zincblende cadmium(II) telluride (F-43m, No. 216), +2.4% uniaxial strain parallel to [110] by PBE+D4 → calculated smallest valence-to-conduction band gap at the same k-point 0.642 eV [measured: unstrained CdTe (sphalerite, F-43m): band gap = 1.5 eV (at Γ)]
Ru-Cu compound Ru<sub>3</sub>Cu (P-6m2, No. 187) by PET-OMAD-S (machine-learned potential) → mean atomic volume 13 Å³/atom
rocksalt burnt lime, +0.8% uniaxial strain parallel to [111] by DFT-PBE → mean atomic volume 14 Å³/atom [measured: unstrained CaO (Fm-3m): volume = 13.92 Å³/atom (300 K, diffraction)]
B2 PdCu (Pm-3m), -2% uniaxial strain along [110] by DFT-r2SCAN (remark: doubtful) → mean density of states in a window of roughly ±0.2 eV centred on E<sub>F</sub> 0.581 states/eV per atom
antifluorite disodium selenide by DFT-r2SCAN → mean atomic volume 26 Å³/atom [measured: volume = 26.31 Å³/atom (diffraction)]
tungsten niobium carbide W<sub>2</sub>NbC<sub>3</sub> (P-6m2, No. 187) by DFT-r2SCAN → mean atomic volume 11 Å³/atom
Ti-Ru-Al compound TiRu<sub>2</sub>Al (P4/mmm, No. 123) by DFT-PBEsol → intrinsic resistivity at 300 K 11 micro-ohm cm
In3N2As (P3m1) by DFT-PBEsol → phonon-limited basal-plane resistivity at 300 K 49.77 micro-ohm cm, c-axis electron-phonon resistivity at 300 K 91.62 micro-ohm cm, EPC constant λ 0.365, average distance an electron travels between collisions at 300 K 11.56 nm
zincblende mercury(II) telluride by DFT-PBEsol (remark: doubtful) → α<sub>V</sub>/3 (300 K) 5.630 ppm/K [measured: linear thermal expansion coefficient = 4.6 10⁻⁶/K (300 K)]
HfSiC<sub>2</sub> (P3m1, No. 156), +1% uniaxial strain parallel to [1-100] by DFT-PBEsol → mean atomic volume 13 Å³/atom
β-SrBr2 (Fm-3m) by DFT-PBEsol → density 4.200 g/cm3, mean nearest-neighbour distance 3.167 Å, cell parameter a 7.314 Å, average nearest-neighbor distance at the 4-coordinate Br site 3.167 Å [measured: SrBr2 (P4/n): density = 4.2 g/cm³ (297 K)]
hafnium niobium carbide HfNbC<sub>2</sub> (P4/mmm, No. 123), 1/1 SL by DFT-r2SCAN → Debye temperature (elastic) 649.7 K
beta-carborundum, [001], [110] shear strain component = +1.8% by PBE0 → calculated bandgap 2.9 eV [measured: unstrained SiC (β, sphalerite, F-43m): band gap = 2.3 eV (298 K)]
CsCl-type ZrOs by DFT-r2SCAN → intrinsic resistivity at 300 K 4 micro-ohm cm
vacancy-ordered double perovskite PtRb₂Cl₆, at the lattice parameters of Cs₂PtCl₆ by DFT-r2SCAN → calculated bandgap 2.3 eV
rocksalt columbium carbide (Fm-3m, No. 225), pressurized to 2.5 GPa by PET-OMAD-S (machine-learned potential) → mean atomic volume 11 Å³/atom [measured: NbC (Fm-3m) at ambient pressure: volume = 11.16 Å³/atom (diffraction)]
hcp Mg (P63/mmc) by DFT-PBEsol → intrinsic resistivity at 300 K 4 micro-ohm cm [measured: resistivity = 4.45 μΩ cm (hexagonal, 298 K)]
CdCl2-type CdBr2 (R-3m), +1.2% biaxial strain in the (0001) plane by HSE06@PBE → calculated bandgap 3.7 eV [measured: unstrained CdBr2 (R-3m): band gap = 4.5 eV]
AlSb (F-43m) by DFT-PBEsol → bulk modulus 54 GPa [measured: bulk modulus = 58 GPa (zincblende)]
magnesium monoxide (MgO) (Fm-3m, No. 225), pressurized to 6 GPa by PBE+D3(BJ) → calculated bandgap 5.2 eV [measured: MgO (rock salt, Fm-3m) at ambient pressure: band gap = 7.7 eV]
inverse perovskite Sc<sub>3</sub>AlC by DFT-r2SCAN → density 3.163 g/cm3, mean nearest-neighbour distance 2.438 Å, cell parameter a 4.502 Å, average nearest-neighbor distance at the 2-coordinate Sc site 2.251 Å [measured: a = 4.48 Å (powder)]
face-centered tetragonal indium metal, pressurized to 0.5 GPa by DFT-r2SCAN → product of resistivity and electron mean free path in the ab plane 6.708 10⁻¹⁶ Ω m², ρλ product along [001] 7.641 10⁻¹⁶ Ω m²
scandium silver selenide ScAgSe<sub>2</sub> (P-3m1, No. 164), +1.5% equibiaxial strain in (0001), other strain components zero by AM05 → effective mass of electrons 0.52 m_e
ordered Ta<sub>0.5</sub>Nb<sub>0.5</sub>C (P-6m2, No. 187) by PBEsol+SOC → mean density of states in a window of roughly ±0.2 eV centred on E<sub>F</sub> 0.807 states/eV per atom, average v<sub>F</sub> 3.389 10⁵ m/s